First-principles data

Within v2-sregTM, Pd substituting for Pt in MgPt2Zn2Ga2 (R-3m) (1 in 8) is found to have a density of states within about 0.4 eV of the Fermi level of 0.264 states/eV per atom. The Mn_{Ta} defect in Cu3Au-type TaIr3 (1 out of 8) was studied in vdW-DF, where its density of states within about 0.4 eV of the Fermi level equals 0.537 states/eV per atom, its spin polarisation near the Fermi level equals 15.06 %, its net spin moment of the cell equals 3.501 μB and its largest spin moment on one atom equals 3.380 μB. Within rev-vdW-DF2, rhombohedral B2PSb (R3m, no. 160) is found to have a calculated band gap of 0.32 eV. Within vdW-DF-C09, Ag substituting for Ru in hcp Ru (P63/mmc) (4.17% Ag) is found to have a density of states within about 0.4 eV of the Fermi level of 0.888 states/eV per atom. The (010) surface of orthorhombic VNb2TaO8 (Imm2, no. 44) (6.8 Å thick film) was studied in PBEsol (remark: not the ground state), where its surface energy equals 0.75 J/m². rhombohedral Y8P3Se4S (R-3m, no. 166) was studied in HSE06, where its density of states within about 0.4 eV of the Fermi level equals 0.288 states/eV per atom. Within rev-vdW-DF2, the (11-20) surface of Y2GaTe (R-3m) (10.1 Å film) (remark: doubtful: it includes the strain energy of another functional's geometry) is found to have a surface energy of 1.17 J/m². The (100) surface of monoclinic Ta6Nb (C2/m, no. 12) (10.3 Å thick film) was studied in HSE03, where its calculated band gap equals 0.00 eV. The neutral Vac_{Al} defect (site 4 of 4) in rhombohedral Ga3Al4P6As (R3m, no. 160) (simulation box of 42 atoms) was studied in WC (remark: doubtful: the moment doesn't fit the electron count, so bands are partly filled on this k-mesh), where its net spin moment of the cell equals 1.344 μB and its largest spin moment on one atom equals 0.197 μB. Experiment gives undoped Lu2SiO5 (C2/c) an optical gap of 6.6 eV (8 K). The Se_{Si} defect in X1-lutetium oxyorthosilicate (1 out of 4) was studied in DD-RSH-CAM, where its calculated widest gap near the Fermi level equals 6.333 eV and its calculated gap between filled and empty levels equals 6.333 eV. A slab cut parallel to the (100) plane of Hf2Te (approximately 8 Å thick) was studied in r²SCAN, where its calculated band gap equals 0.00 eV. The (11-20) surface of rhombohedral PtAg3 (R-3m, no. 166) (8.4 Å thick film) was studied in WC, where its work function equals 4.20 eV. The Nb_{Mo} defect (site 2 of 4) in tetragonal TiMo7 (P4/mmm, no. 123) (1 out of 28) was studied in HSE06, where its density of states within about 0.4 eV of the Fermi level equals 0.433 states/eV per atom. Within PET-OMAD-S (machine-learned potential), monoclinic Pb4SnSTe4 (Cm, no. 8) is found to have a lowest optical phonon at the zone centre (negative if imaginary) of 24.57 cm⁻¹. rhombohedral Sc3Fe8Ga (R3m, no. 160) was studied in PBEsol, where its elastic constant C13 equals 102.4 GPa, its elastic constant C33 equals 286.3 GPa, its elastic constant C44 equals 70.26 GPa, its largest spin moment on one atom equals 1.745 μB and its Poisson's ratio (Hill average) equals 0.297. A slab cut parallel to the (110) plane of Mg8La (~14 Å thick ({100} of the parent cubic lattice), outermost Mg replaced by Ca) was studied in HSE06, where its calculated band gap equals 0.00 eV.